Simulation summary

| Formula | Symmetry | System | Theory | Remark | Computed band gap Eg [eV] | experiment |
|---|---|---|---|---|---|---|
| CsCl | F-43m | - | GW (G0W0@PBE) | - | 7.23 | CsCl (CsCl type, Pm-3m): band gap = 8.3 eV (mostly low-temperature values) |
| SrZn2As2 | P-3m1 | on the lattice of SrZn2P2 | HSE06@PBE | - | 1.27 | - |
| ZrGeO4 | I41/a | - | PBE0@PBE | - | 6.73 | - |
| fcc Ir | Fm-3m | +6.75% shear strain between [001] and [110] | GGA-PBE | - | 0.00 | unstrained Ir (Fm-3m): band gap = 0 eV (a metal, no gap) |
| ordered AlAs0.75P0.25 | P-43m | - | GGA-PBEsol | - | 1.23 | - |
| vacancy-ordered double perovskite Cs2TeCl6 | Fm-3m | - | HSE06@PBE | - | 3.47 | optical gap = 3.15 eV (powder, 300 K, UV-vis absorption) |
| CaGaSiH | P3m1 | - | WC | doubtful: the gap is so narrow that the bands may be crossed or inverted | 0.08 | - |
| KI | Fm-3m | - | HSE06@PBE | - | 4.91 | band gap = 6.2 eV (B1 (NaCl-type)) |
| cubic BaF2 | - | - | r2SCAN0 | - | 9.90 | band gap = 10.59 eV (fluorite, low temperature) |
| NaAu | Fd-3m | on the lattice of NaIn | GGA-PBEsol | - | 0.00 | - |
| rocksalt PbTe | Fm-3m | - | PBE0 | - | 1.41 | band gap = 0.29 eV (cubic, 300 K) |
| CsAu | Pm-3m | +2.4% biaxial strain in the (110) plane, other dimensions held | WC | - | 0.70 | unstrained CsAu (CsCl type, Pm-3m): optical gap = 2.6 eV (298 K) |
| NbP | P-6m2 | - | PBEsol+SOC | - | 0.00 | NbP (non-centrosymmetric tetragonal, I41md): band gap = 0 eV (metallic, no gap) |
| BN | F-43m | +1% biaxial strain in the (110) plane | GGA-PBEsol | - | 4.18 | unstrained BN (cubic, F-43m): band gap = 6.4 eV |
| defect chalcopyrite HgGa2S4 | - | - | GGA-PBEsol | - | 1.62 | band gap = 2.84 eV (300 K, same data interpreted as direct gap, unpolarized, optical measurements) |
| HfSiSe | P4/nmm | on the lattice of HfSiS | HSE | - | 0.00 | - |